Pr(SO4)(OH) (P21/c): calculated and measured properties

Volume: calculated: r2SCAN meta-GGA 11.73 Å³/atom | lab: 11.59 Å³/atom (293 K, diffraction); 11.55 Å³/atom (90 K, diffraction)